Simulation summary

GGA-PBE gives Y4Fe9Ge2Si3 (R-3m) a volume of 15.1 Å³ per atom. PET-MAD-S 1.6 (machine-learned potential) gives ordered Ta₀.₅Nb₀.₅N (Pmm2) (+1.2% biaxial strain in the (100) plane) a volume of 11.1 Å³ per atom. PBEsol+D3 predicts that CuInSe2 (P-4m2) (+2% biaxial strain in the (001) plane) has a volume of 24.2 Å³ per atom. In experiments on unstrained CuInSe2 (I-42d), the volume is 24.29 Å³/atom (diffraction). SevenNet-0+D3(BJ) (machine-learned potential) predicts that sodium arsenide (Na₃As) (Fm3̄m) (-1% uniaxial strain along [110]) has a volume of 21.4 Å³ per atom. When unstrained Na3As (P63/mmc) is measured, the volume is 25.17 Å³/atom (diffraction). GGA-PBEsol predicts that Heusler VMn2Al (Fm-3m) (remark: doubtful) has a volume of 11.8 Å³ per atom. EAM (force field) gives nickel trialuminide (NiAl₃) (R3̄m) (remark: doubtful: it relaxed to a cell whose proportions differ from the given one's by over 8%) a volume of 15.3 Å³ per atom. r²SCAN gives GeSb₂Se₂Te₂ (I4̄m2) a volume of 28.5 Å³ per atom. MACE-MPA-0 (machine-learned potential) predicts that CoCu (P6̄m2) has a volume of 11.4 Å³ per atom. PET-OMat-S (machine-learned potential) predicts that ordered Hf₀.₂₅Zr₀.₂₅Ti₀.₅Si (Pm) (-1% biaxial strain in the (001) plane) has a volume of 16.1 Å³ per atom. GGA-PBEsol gives NbAl (P4/mmm) a volume of 16.7 Å³ per atom. r²SCAN predicts that ordered ZnS₀.₇₅Se₀.₂₅ (P3m1) has a volume of 20.3 Å³ per atom. GGA-PBEsol predicts that GeSi₂ (Imma) has a volume of 20.9 Å³ per atom.